Within SCAN, cubic zinc(II) selenide (ZnSe) [Fm-3m] (remark: doubtful) is found to have a density of states within about 0.2 eV of the Fermi level of 0.200 states/eV per atom.
MnS [R-3m] (+1.2% biaxial strain in the (0001) plane) was studied in GGA-PBEsol, where its magnetic moment equals 0.00 μB per atom.
Within GGA-PBE, hexagonal Cd$_{2}$SeTe [P-6m2] (under 4.5 GPa pressure) is found to have a change in volume of -6.958 %.
Within GW (G0W0@LDA), TiO2 [Fd-3m] is found to have a calculated smallest direct gap of 5.646 eV. Experimentally, TiO2 (anatase, I41/amd) has a smallest direct gap of 3.5 eV.
Within GGA-PBE, tetragonal Ta$_{2}$NbC$_{3}$ [I4/mmm] (applied [100]–[001] shear of +3%) is found to have a density of states within about 0.2 eV of the Fermi level of 0.286 states/eV per atom, an energy relative to the unstrained cell of 5.653 meV/atom and a shear stress of 5.355 GPa.
Within SevenNet-0 (machine-learned potential), tetragonal aluminium niobate (AlNbO$_{4}$) [P-4m2] (remark: without LO-TO splitting) is found to have a highest zone-center phonon of 700 cm⁻¹.
Within SevenNet-l3i5 (machine-learned potential), rhombohedral CuInGaO$_{4}$ [R3m] is found to have a volume of 12.0 Å³ per atom.
orthorhombic MnPBr [Pca2$_{1}$] (AFM, alternating (001) planes) was studied in GGA-PBE, where its density of states within about 0.4 eV of the Fermi level equals 0.545 states/eV per atom, its largest spin moment on one atom equals 2.122 μB and its energy relative to the ferromagnetic start equals -71.32 meV per Mn atom.
trigonal KNaMnF$_{6}$ [P321] was studied in PBE+U, where its volume equals 16.5 Å³ per atom.
Within rev-vdW-DF2, Zr$_{2}$CSn MAX phase [P6$_{3}$/mmc] (uniaxial strain ∥ [11-20]: +1.6%) is found to have a density of states within about 0.2 eV of the Fermi level of 0.391 states/eV per atom.
Within PBE0@PBE, monoclinic SnSSe [C2/m] (uniaxial strain ∥ [010]: +0.5%) is found to have a calculated band gap of 2.01 eV. When SnSSe (alloy, P-3m1) is measured, the band gap is 1.59 eV (nanostructure, diffuse reflectance).
tetragonal HfV$_{4}$Bi$_{9}$ [P4/n] was studied in GGA-PBE, where its lattice constant a equals 9.033 Å and its lattice constant c equals 8.619 Å.
trigonal ScInAlN$_{3}$ [P3m1] (under biaxial strain of +0.5% in the (0001) plane) was studied in r2SCANh, where its calculated band gap equals 2.85 eV.
Within r²SCAN, orthorhombic osmium diantimonide (OsSb$_{2}$) [Pnnm] (uniaxial strain ∥ [100]: -2%) is found to have a longest distance from Sb to its first shell of neighbours of 3.268 Å and a mean transverse strain of 0.632 %.
Within GGA-PBEsol, monoclinic MgMnZnN$_{3}$ [Cc] (under biaxial strain of +2.4% in the (100) plane) is found to have a density of states within about 0.4 eV of the Fermi level of 0.253 states/eV per atom, a spin polarisation near the Fermi level of 21.93 % and a largest spin moment on one atom of 1.746 μB.
rhombohedral CrHfC$_{2}$ [R-3m] (lattice fixed to that of CrNbC$_{2}$) was studied in LDA, where its density of states within about 0.2 eV of the Fermi level equals 0.680 states/eV per atom, its mean Fermi velocity equals 2.358 10⁵ m/s, its spin polarisation near the Fermi level equals 18.82 % and its largest spin moment on one atom equals 0.448 μB.
Within LDA, tetragonal Pb$_{2}$SnZrO$_{6}$ [P4/mmm] (remark: doubtful) is found to have a hole mass (harmonic mean over directions) of 1.631 m_e.
tetragonal TiMoPt$_{3}$Co$_{3}$ [P-4m2] (lattice fixed to that of TiMoRu$_{3}$Co$_{3}$) was studied in GGA-PBE, where its magnetic moment equals 0.13 μB per atom.
Within PET-OMAD-S (machine-learned potential), luzonite-type In$_{3}$GaAs$_{4}$ [P-43m] (uniaxial strain ∥ [110]: -4.5%) is found to have a volume of 26.3 Å³ per atom.
TaVNb2O10 [Cm] was studied in HSE06 (remark: doubtful: the cells may differ in a second way, such as a distortion that only some of them made, so their differences needn't come from the stated change), where its calculated smallest direct gap equals 2.493 eV.
Al2AsSb [R3m] was studied in r²SCAN (remark: doubtful: it includes the strain energy of another functional's geometry), where its formation energy equals -0.40 eV per atom.
trigonal lanthanum yttrium sulfide (LaYS$_{3}$) [P3m1] (uniaxial strain ∥ [0001]: +2.4%) was studied in GW (G0W0@PBE), where its calculated band gap equals 3.32 eV. As measured, unstrained LaYS3 (P21/m) has a band gap of 2.0 eV (at an unstated temperature).
Within revTPSS, orthorhombic Zr$_{2}$VCo$_{3}$Si$_{3}$ [Amm2] is found to have a density of states within about 0.2 eV of the Fermi level of 0.754 states/eV per atom.
Within r²SCAN, CsKGe2Br6 [Pm] (-3% uniaxial strain along [100]) is found to have a lattice constant a of 6.013 Å, a lattice constant b of 7.578 Å, a lattice constant c of 8.258 Å, a density of 3.659 g/cm³, a mean distance to the nearest neighbour of 2.694 Å and a shortest distance from Ge to its first shell of neighbours of 2.474 Å.